NaNpO2(OH)2 (P212121): calculated and measured properties

Volume. Calculations give 11.22 Å³/atom with r²SCAN and 11.25 Å³/atom with r2SCAN+U. In the lab it is 11.45 Å³/atom (298 K, diffraction).